Simulation summary

rhombohedral N2OY2Zn (R-3m) (temperature: 300) was studied in Boltzmann equation in PET-MAD, on a structure that the potential relaxed and DFT didn't, where its mean lattice thermal conductivity at 300 K by the Boltzmann equation in a learned potential equals 7.35 W/(m K), its lattice thermal conductivity in its best direction at 300 K by the Boltzmann equation in a learned potential equals 7.47 W/(m K), its lattice thermal conductivity in its worst direction at 300 K by the Boltzmann equation in a learned potential equals 7.29 W/(m K), its ratio of the best direction's lattice thermal conductivity to the worst's at 300 K by the Boltzmann equation in a learned potential equals 1.02, its mean lattice thermal conductivity with one isotope of each element at 300 K by the Boltzmann equation in a learned potential equals 7.44 W/(m K) and its mean width of the phonons, as a share of their frequency, at 300 K by the Boltzmann equation in a learned potential equals 2.0 %.
Within DFT-r2SCAN, trigonal As2HfK2O8 (P-3) is found to have a formation energy of -2.2 eV/atom.
As measured, BiIO (P4/nmm) has a band gap of 1.7 eV (matlockite, approximate value). Within DD-r2SCANH with spin-orbit coupling, tetragonal BiIO is found to have a calculated band gap of 2.2 eV.
Within DFT-r2SCAN, AgSb2Se3Br (P21/m) is found to have a density of 5.46 g/cm³, an energy above competing phases of 36 meV/atom and a cohesive energy of 2.72 eV/atom.
In the lab, GaLa3 (Pm-3m) shows a superconducting temperature of 5.84 K (Cu3Au type). cubic GaLa3 (Pm-3m) was studied in isotropic Eliashberg theory in PBEsol, where its superconducting temperature by isotropic Eliashberg theory equals 11.6 K.
BaIr2As2 (I4/mmm) was studied in DFT-r2SCAN, where its density equals 10.38 g/cm³, its energy above competing phases equals -33 meV/atom, its cohesive energy equals 5.16 eV/atom and its states at Fermi level equals 0.54 per eV per atom.
monoclinic Li2S3Ti (C2/c) was studied in DFT-r2SCAN, where its electronic permittivity equals 10.66, its lowest optical vibration at Γ equals -130 cm⁻¹ and its highest vibration at Γ, with the longitudinal shift equals 415 cm⁻¹.
Within optB86b-vdW, PTeI (P3m1) is found to have a volume of 29 Å³/atom.
In experiments on Bi0.5Na0.5TiO3 (rhombohedral perovskite, R3c), the band gap is 3.07 eV (powder, UV-vis absorption). In experiments on Na0.5Bi0.5TiO3 (alloy, R3c), the optical gap is 3.03 eV (ceramic, UV-visible). In experiments on Na0.5Bi0.5TiO3 (alloy, rhombohedral perovskite, R3c), the density is 6.01 g/cm³ (ceramic, X-ray density, powder XRD Rietveld). Within DFT-HSE06, rhombohedral BiNaO6Ti2 (R3) is found to have a calculated least direct gap of 4.28 eV, a calculated band gap with spin-orbit coupling of 3.89 eV, a density of 6.01 g/cm³ and an energy above competing phases of 16 meV/atom.
cubic AlCo2Mn (Fm-3m) was studied in DFT-r2SCAN, where its density equals 7.31 g/cm³, its cohesive energy equals 4.42 eV/atom and its states at Fermi level equals 0.41 per eV per atom.
beta-AlPt was studied in DFT-r2SCAN, where its width of the hyperbolic range of photon energy equals 0.00 eV, its chroma C* equals 18, its lightness L* equals 72, its redness a* equals 10, its yellowness b* equals -14 and its least plasma energy over polarisations equals 8.22 eV.
Within DFT-r2SCAN, orthorhombic BeF3K (Cmc2_1) is found to have an electronic permittivity of 1.83.
1T-GeS2 was studied in r2SCAN+D4, where its mean electron effective mass equals 0.41 m_e.
Within DFT-r2SCAN, Cu2Th3P2O4 (R-3m) is found to have a density of 8.84 g/cm³ and a cohesive energy of 6.63 eV/atom.
Within the Bethe-Salpeter equation (on r2SCAN's bands), elpasolite BiCs2F6Na is found to have a binding energy of the lowest singlet exciton by the Bethe-Salpeter equation of 2.136 eV, a height of the first bright exciton above the lowest singlet of 0.000 meV, a separation of the lowest singlet from the first that isn't dark of 0.000 meV, a total oscillator strength of the first bright exciton of 3.93 per nm³, a best-polarised oscillator strength of the first bright exciton of 3.9 per nm³ and a height of the lowest singlet exciton above the lowest triplet of 1095.2 meV.
Heusler GeLiNi2 was studied in DFT-r2SCAN, where its share of sunlight that a flat surface absorbs equals 38 %, its plasmonic quality −ε1/ε2 at 633 nm equals 0.30, its reflectance at 633 nm equals 52 %, its transmittance of daylight through a film 10 nm thick equals 37 %, its contrast of the reflectance between polarisations at 633 nm equals 0 points and its mean ε2 of the transitions between bands from 800 to 2500 nm equals 10.6.
Within r2SCAN+rVV10, rhombohedral HoMo6S2Se6 (R-3) is found to have a highest plasma frequency of 1.93 eV and a ratio of the highest to the middle plasma frequency of 2.0.
cubic ReW (Pm-3m) was studied in DFT-r2SCAN, where its density equals 20.06 g/cm³, its energy above competing phases equals 73 meV/atom, its cohesive energy equals 7.62 eV/atom and its states at Fermi level equals 0.81 per eV per atom.
Within DFT-r2SCAN, cubic Mg4P6Rh6Sc (Im-3m) is found to have a density of 6.09 g/cm³, an energy above competing phases of 60 meV/atom, a cohesive energy of 4.63 eV/atom and a states at Fermi level of 0.33 per eV per atom.
Within r2SCAN+rVV10, RhTeBr (C2/m) is found to have a formation energy of -0.5 eV/atom.
Experimentally, CdHg (β) has a formation enthalpy of -8.7 kJ/mol (298 K, relative to liquid Hg). hexagonal CdHg (P6/mmm) was studied in DFT-r2SCAN, where its formation energy equals 0.0 eV/atom.
Within r2SCAN+D4, triclinic INbTe4 (P-1) is found to have a density of 6.07 g/cm³ and an energy above competing phases of -2 meV/atom.
cubic CuIn5Se8 (F-43m) was studied in DFT-r2SCAN, where its net magnetic moment equals 0.0 μB/atom.
Within r2SCAN with independent particles and HSE06's gap, at long wavelengths, orthorhombic SnSr2Te3 (Imm2) (gap: HSE06, wavelength: 589, thickness: 500) is found to have a long-wave refractive index by independent particles of 3.07 and a long-wave birefringence by independent particles of 0.453.